DFT results

tetragonal Ba1 Li2 Te2 (I4/mmm, #139) was studied in MACE-MPA-0 (machine-learned potential), where its elastic tensor component C44 equals 11.56 GPa, its νH equals 0.251, its aggregate compressional wave velocity VP equals 3.165 km s⁻¹, its vt (polycrystal) equals 1.825 km s⁻¹ and its θD from elastic constants equals 196.5 K.
Within PET-OMAD-S (machine-learned potential), tetragonal N1 Si2 Y4 (I4/mmm, #139) is found to have an elastic tensor component C44 of 39.78 GPa, a νH of 0.243, an aggregate compressional wave velocity VP of 5.850 km s⁻¹, a vt (polycrystal) of 3.410 km s⁻¹ and a θD from elastic constants of 402.4 K.
Within PET-MAD-S 1.6 (machine-learned potential), Na2SrSbF (P4/mmm) is found to have an elastic tensor component C44 of 27.02 GPa, a νH of 0.166, an aggregate compressional wave velocity VP of 4.654 km s⁻¹, a vt (polycrystal) of 2.946 km s⁻¹ and a θD from elastic constants of 339.4 K.
BaSrMoWO8 (I-4m2) was studied in PET-MAD-S 1.6 (machine-learned potential), where its elastic tensor component C44 equals 17.44 GPa, its maximum phonon frequency at Γ (simulation cell) equals 929.0 cm⁻¹, its mixing enthalpy with respect to I-4m2 BaSrMo2O8 and I-4m2 BaSrW2O8 equals -0.088 meV/atom, its νH equals 0.342, its aggregate compressional wave velocity VP equals 4.336 km s⁻¹ and its vt (polycrystal) equals 2.125 km s⁻¹.
half-Heusler TaIrGe was studied in HSE06 hybrid DFT, where its elastic tensor component C44 equals 114.0 GPa, its νH equals 0.315, its aggregate compressional wave velocity VP equals 4.976 km s⁻¹, its vt (polycrystal) equals 2.585 km s⁻¹ and its θD from elastic constants equals 330.3 K.
rhombohedral Al1 B6 N4 P3 (R3m, #160) was studied in MACE-MPA-0 (machine-learned potential), where its elastic tensor component C44 equals 94.60 GPa, its νH equals 0.313, its aggregate compressional wave velocity VP equals 10.70 km s⁻¹, its vt (polycrystal) equals 5.589 km s⁻¹ and its θD from elastic constants equals 897.5 K.
δ′-niobium nitride (at 2.5 GPa) was studied in PET-OMAD-S (machine-learned potential), where its elastic tensor component C44 equals 194.0 GPa, its νH equals 0.259, its aggregate compressional wave velocity VP equals 7.931 km s⁻¹, its vt (polycrystal) equals 4.526 km s⁻¹ and its θD from elastic constants equals 686.9 K. Experiment gives NbN (hexagonal epsilon-NbN, P63/mmc) at ambient pressure a Poisson's ratio of 0.272 (ceramic, 300 K, ultrasonic interferometry), a longitudinal speed of sound of 8.77 km/s (ceramic, 300 K, ultrasonic interferometry) and a transverse speed of sound of 4.91 km/s (ceramic, 300 K, ultrasonic interferometry). Experiment gives NbN (phase not stated) at ambient pressure a Debye temperature of 309 K.
Within vdW-DF3-opt1, tetragonal La1 Mg1 N1 O1 (P4/mmm, #123) is found to have an elastic tensor component C44 of 82.96 GPa, a νH of 0.259, an aggregate compressional wave velocity VP of 6.498 km s⁻¹, a vt (polycrystal) of 3.708 km s⁻¹ and a θD from elastic constants of 495.1 K.
Ba2Mg2As2O (P63/mmc) was studied in PET-OMat-S (machine-learned potential), where its elastic tensor component C44 equals 35.42 GPa, its νH equals 0.255, its aggregate compressional wave velocity VP equals 4.304 km s⁻¹, its vt (polycrystal) equals 2.470 km s⁻¹ and its θD from elastic constants equals 276.9 K.
Within PET-MAD-S 1.6 (machine-learned potential), SrCuSbF (P4/nmm) is found to have an elastic tensor component C44 of 39.92 GPa, a νH of 0.306, an aggregate compressional wave velocity VP of 3.908 km s⁻¹, a vt (polycrystal) of 2.068 km s⁻¹ and a θD from elastic constants of 251.1 K.
Within PET-OMAD-S (machine-learned potential), HgZnSe2 (P3m1) is found to have an elastic tensor component C44 of 17.51 GPa, a νH of 0.345, an aggregate compressional wave velocity VP of 3.404 km s⁻¹, a vt (polycrystal) of 1.656 km s⁻¹ and a θD from elastic constants of 188.2 K.
NbNi2Al (P63/mmc) was studied in SevenNet-0 (machine-learned potential), where its elastic tensor component C44 equals 23.99 GPa, its νH equals 0.407, its aggregate compressional wave velocity VP equals 5.697 km s⁻¹, its vt (polycrystal) equals 2.256 km s⁻¹ and its θD from elastic constants equals 317.2 K. Measurements on NbNi2Al (Heusler, Fm-3m) find a Debye temperature of 300 K.
rhombohedral Cd2 Mg1 S5 Zn2 (R3m, #160) was studied in PET-MAD-S 1.6 (machine-learned potential), where its elastic tensor component C44 equals 17.66 GPa, its νH equals 0.348, its aggregate compressional wave velocity VP equals 4.815 km s⁻¹, its vt (polycrystal) equals 2.326 km s⁻¹ and its θD from elastic constants equals 276.0 K.
rhombohedral Al2 Mg1 O6 Ti1 (R3, #146) was studied in rigid-ion Morse (force field), where its elastic tensor component C44 equals 80.81 GPa, its νH equals 0.295, its aggregate compressional wave velocity VP equals 9.383 km s⁻¹, its vt (polycrystal) equals 5.063 km s⁻¹ and its θD from elastic constants equals 797.6 K.
Within PET-OMAD-S+D3(BJ) (machine-learned potential), rhombohedral Sb2 Te1 Zn1 (R3m, #160) is found to have an elastic tensor component C44 of 25.02 GPa and a νH of 0.278.
tetragonal Al1 Sc1 Si1 (I4/mmm, #139) was studied in PET-OMat-S (machine-learned potential), where its elastic tensor component C44 equals 37.42 GPa, its νH equals 0.273, its aggregate compressional wave velocity VP equals 7.100 km s⁻¹, its vt (polycrystal) equals 3.966 km s⁻¹ and its θD from elastic constants equals 506.9 K.
Within PET-OMat-S (machine-learned potential), tetragonal Ag1 Al1 Ba1 Mg2 (I4mm, #107) is found to have an elastic tensor component C44 of 14.62 GPa, a νH of 0.378, an aggregate compressional wave velocity VP of 3.354 km s⁻¹, a vt (polycrystal) of 1.484 km s⁻¹ and a θD from elastic constants of 165.4 K.
Within PET-OMAD-S (machine-learned potential), CaRuIrAs2 (I-4m2) is found to have an elastic tensor component C44 of 28.15 GPa, a νH of 0.292, an aggregate compressional wave velocity VP of 4.081 km s⁻¹, a vt (polycrystal) of 2.211 km s⁻¹ and a θD from elastic constants of 280.6 K.
rhombohedral Cd1 Hg3 Se5 Zn1 (R3m, #160) was studied in DFT (PBEsol), where its elastic tensor component C44 equals 14.24 GPa, its νH equals 0.364, its aggregate compressional wave velocity VP equals 3.231 km s⁻¹, its vt (polycrystal) equals 1.492 km s⁻¹ and its θD from elastic constants equals 166.1 K.
Within DFT (PBEsol), PdNiBi (P-62m) is found to have an elastic tensor component C44 of 15.01 GPa, a νH of 0.420, an aggregate compressional wave velocity VP of 3.076 km s⁻¹, a vt (polycrystal) of 1.145 km s⁻¹ and a θD from elastic constants of 149.9 K.
SrCaZrPbO6 (R3) was studied in DFT (PBEsol), where its elastic tensor component C44 equals 62.83 GPa, its maximum phonon frequency at Γ (simulation cell) equals 691.4 cm⁻¹, its mixing enthalpy with respect to R3 Ca2ZrPbO6 and R3 Sr2ZrPbO6 equals 8.978 meV/atom, its νH equals 0.299, its aggregate compressional wave velocity VP equals 5.883 km s⁻¹ and its vt (polycrystal) equals 3.152 km s⁻¹.
tetragonal B1 Ga2 P3 (I-4m2, #119) was studied in PET-OMat-S (machine-learned potential), where its elastic tensor component C44 equals 75.60 GPa, its νH equals 0.235, its hardness (Vickers, empirical estimate) equals 9.597 GPa, its aggregate compressional wave velocity VP equals 6.902 km s⁻¹, its vt (polycrystal) equals 4.063 km s⁻¹ and its θD from elastic constants equals 516.6 K.
tetragonal Ba2 I2 Mg1 S2 (I4/mmm, #139) was studied in PET-OMat-S+D3(BJ) (machine-learned potential), where its elastic tensor component C44 equals 13.72 GPa, its νH equals 0.265, its aggregate compressional wave velocity VP equals 3.631 km s⁻¹, its vt (polycrystal) equals 2.054 km s⁻¹ and its θD from elastic constants equals 216.1 K.
tetragonal Be2 Ge1 P4 Pb1 (I-4, #82) was studied in MACE-MPA-0 (machine-learned potential), where its elastic tensor component C44 equals 44.76 GPa, its νH equals 0.301, its aggregate compressional wave velocity VP equals 5.061 km s⁻¹, its vt (polycrystal) equals 2.698 km s⁻¹ and its θD from elastic constants equals 333.9 K.